GGA-PBEsol run on rhombohedral Br1 Fe2 P1 [R-3m], P = 9 GPa finished: average band velocity magnitude at E_F = 1.801 10⁵ m/s, largest atomic spin magnetic moment = 0.966 μB
r²SCAN run on orthorhombic Hf1 O8 Zr3 [Pmm2], uniaxial strain ∥ [001]: +1% (remark: doubtful) finished: hole conductivity effective mass (directional harmonic mean) = 1.291 m₀
LDA run on monoclinic Bi1 Nb1 Se4 [P2/m] finished: calculated energy band gap = 0.0 eV
PET-OMAD-S (machine-learned potential) run on berthierite (FeSb2S4), -2.4% equibiaxial strain in (001) finished: strain energy E_s = 8.657 meV per atom, mean in-plane stress σ_∥ (positive = tensile) = -3.192 GPa
r²SCAN run on monoclinic Co2 Cs1 Na7 O6 [C2/m] finished: magnetization M = 0.0 μB/atom
GW (G₀W₀@LDA) run on orthorhombic silver copper sulfide [Cmcm] (remark: doubtful: the step to a band edge, which was taken from another method's bands, may not hold here) finished: calculated minimum direct band gap = 0.573 eV [observed: AgCuS (room-temperature orthorhombic (beta), Cmc21): band gap = 1.25 eV (powder, 300 K, diffuse reflectance)]
GGA-PBE run on S1 Se1 Sn1, ultrathin sheet finished: calculated energy band gap = 1.0 eV
GGA-PBEsol run on monoclinic Al1 As1 Cr2 [P2_1], -3% equibiaxial strain in (100) finished: magnetization M = 0.0 μB/atom
GGA-PBE run on tetragonal O6 Ru1 Sr2 Ti1 [P4/mbm], +2% equibiaxial strain in (001) finished: electronic DOS in a window of about ±0.4 eV centered on the Fermi energy = 0.268 states/eV per atom, spin polarization near the Fermi level = -41.74 %, largest atomic spin magnetic moment = 1.374 μB, strain energy E_s = 8.477 meV per atom, mean in-plane stress σ_∥ (positive = tensile) = 5.647 GPa
GGA-PBEsol run on LaIr3 [R-3m], +1.6% biaxial strain in the (0001) plane, other dimensions held finished: strain energy E_s = 13.05 meV per atom, mean in-plane stress σ_∥ (positive = tensile) = 6.921 GPa
GGA-PBE run on trigonal Al2 C2 Cr3 W1 [P3m1] finished: calculated energy band gap = 0.0 eV
LAK run on hexagonal C2 Si1 W1 [P6_3mc], ε = -4.5% along [0001], all other strain components zero finished: electronic DOS in a window of about ±0.2 eV centered on the Fermi energy = 0.422 states/eV per atom
rev-vdW-DF2 run on monoclinic Al1 Lu4 Nb1 O10 [Cc], -3.6% equibiaxial strain in (100) finished: calculated minimum direct band gap = 3.354 eV
LDA run on monoclinic Sb4 Se3 Te3 [Cm], -0.75% equibiaxial strain in (001) finished: maximum first-shell bond length around tellurium = 3.386 angstrom, ε_⊥ (normal to the (001) plane) = 0.720 %
GGA-PBE run on HfS2 [Fd-3m], +2% biaxial strain in the (111) plane, other dimensions held finished: average nearest-neighbor distance ⟨d_NN⟩ = 2.565 angstrom, min. S–1NN distance = 2.562 angstrom, maximum first-shell bond length around sulfur = 2.575 angstrom
PET-OMAD-S (machine-learned potential) run on hexagonal Ag1 Pb2 [P6/mmm] finished: atomic volume = 27 Å³/atom
GGA-PBE run on monoclinic Cr7 Mo1 N8 [Cm], +1.5% biaxial strain in (001), no Poisson relaxation (remark: doubtful) finished: average nearest-neighbor distance ⟨d_NN⟩ = 1.992 angstrom, min. Mo–1NN distance = 2.057 angstrom, maximum first-shell bond length around molybdenum = 2.167 angstrom
PET-OMat-S (machine-learned potential) run on trigonal C6 Si5 Zr1 [P3m1] finished: atomic volume = 11 Å³/atom
GGA-PBEsol run on eta carbide (Fe2C), spins antiparallel between neighbouring (100) planes finished: lattice parameter a = 4.393 angstrom, lattice parameter b = 4.332 angstrom, c = 2.806 angstrom, crystal density = 7.693 g/cm³, average nearest-neighbor distance ⟨d_NN⟩ = 1.888 angstrom [observed: Fe2C (Pnnm): a = 4.318 Å (nanostructure, quoted experiment, on the paper's own axes); Fe2C (phase not stated): density = 7.16 g/cm³ (X-ray density)]
GGA-PBEsol run on tetragonal O8 Si1 Sn1 Zn4 [I-4] finished: heat of formation = -1.7 eV atom⁻¹
GGA-PBE run on rhombohedral Al1 Bi1 O6 Sc2 [R3] finished: atomic volume = 12 Å³/atom
GGA-PBEsol run on Y6ScAlN8 [C2/m] (remark: doubtful: it includes the strain energy of another functional's geometry) finished: heat of formation = -1.8 eV atom⁻¹
PBE+U run on tetragonal Al1 Ga2 Gd5 [I4/mcm] finished: magnetization M = 4.7 μB/atom
r²SCAN run on orthorhombic As3 B4 Bi5 In4 [Pmm2] (remark: doubtful: it relaxed to a cell whose proportions differ from the given one's by over 8%) finished: electronic DOS in a window of about ±0.4 eV centered on the Fermi energy = 0.254 states/eV per atom